C15 TiCo2 by DFT (LDA) → density of states within about 0.2 eV of the Fermi level 1.394 states/eV per atom
Sn2TiSe4Te2 (space group C2/m) by rev-vdW-DF2 (remark: doubtful: it relaxed to a cell whose proportions differ from the given one's by over 8%) → density of states within about 0.2 eV of the Fermi level 0.365 states/eV per atom
KPtF6 (space group R-3) by DFT (r2SCAN) → density of states within about 0.2 eV of the Fermi level 1.287 states/eV per atom
BaPt4Cd (space group F-43m), (001) biaxial strain, ε = -1% by DFT (r2SCAN) → density of states within about 0.2 eV of the Fermi level 0.699 states/eV per atom, energy relative to the unstrained cell 2.273 meV/atom, mean in-plane stress, positive in tension -1.904 GPa
TiPdGe (space group P-62m), +1% [11-20] uniaxial strain, lateral dimensions fixed by DFT (r2SCAN) → density of states within about 0.2 eV of the Fermi level 0.468 states/eV per atom, energy relative to the unstrained cell 1.112 meV/atom, uniaxial stress, positive in tension 2.384 GPa
rhombohedral LaFeO3, (0001) biaxial strain, ε = +2.4% by r2SCAN+rVV10 → density of states within about 0.2 eV of the Fermi level 0.127 states/eV per atom, spin polarisation near the Fermi level -10.87 %, largest spin moment on one atom 4.067 μB, energy relative to the unstrained cell 14.35 meV/atom, mean in-plane stress, positive in tension 8.094 GPa; vs lab value: unstrained LaFeO3 (orthorhombic perovskite, Pnma): ordered moment 4.6 μB (for Fe)
BiIn3Te6 (space group R3m) by rVV10 → density of states within about 0.2 eV of the Fermi level 0.306 states/eV per atom
Li2Ga (space group Cmcm), -1% uniaxial strain along [010] by DFT (r2SCAN) → density of states within about 0.2 eV of the Fermi level 0.212 states/eV per atom, energy relative to the unstrained cell 0.250 meV/atom, uniaxial stress, positive in tension -0.557 GPa